Simulation summary

Calculations on In₅P₂AsSb₂ (I-4m2) with GAM yield a cell volume per atom of 32 Å³ per atom. With WC, we obtain for ScPdCuZn (F-43m) a cell volume per atom of 15 Å³ per atom. With r²SCAN, we obtain for Nb₄W₅ (C2/m) a cell volume per atom of 17 Å³ per atom. With HSE, we obtain for AlZrSr₂O₆ (Fm-3m) a cell volume per atom of 12 Å³ per atom. With GGA-PBEsol, we obtain for K₅NCl₂ (R-3m) a cell volume per atom of 30 Å³ per atom. With r²SCAN, we obtain for Mg2Al2O5 (Ima2) a cell volume per atom of 10 Å³ per atom. Calculations on LaRh2Si2N (I4/mmm) (+3% biaxial strain in the (100) plane) with HISS yield a cell volume per atom of 16 Å³ per atom. Calculations on Cu₂Ru (I4/mmm) with PET-MAD-S 1.6 (machine-learned potential) yield a cell volume per atom of 12 Å³ per atom. Measurements on LaCuOS (P4/nmm) find a volume of 17.00 Å³/atom (diffraction). With r²SCAN, we obtain for lanthanum copper oxysulfide (Cmme) a cell volume per atom of 18 Å³ per atom. With HSE, we obtain for V2TaC2 (C2/c) a cell volume per atom of 11 Å³ per atom. With r²SCAN, we obtain for Au₂ZnCaBa (I-4m2) a cell volume per atom of 26 Å³ per atom. With r²SCAN, we obtain for TaPt5 (C2/m) (-3% biaxial strain in the (001) plane) a cell volume per atom of 15 Å³ per atom. With DFT-LDA, we obtain for copper germanium sulfide (Imm2) (-1.2% [001] uniaxial strain) a cell volume per atom of 17 Å³ per atom. With HSE, we obtain for NbMoCu (P4/nmm) a cell volume per atom of 15 Å³ per atom. With r²SCAN, we obtain for Bi₂SnCd (I-42d) a cell volume per atom of 38 Å³ per atom. With r²SCAN, we obtain for B₃As₂Sb (Imm2) a cell volume per atom of 15 Å³ per atom.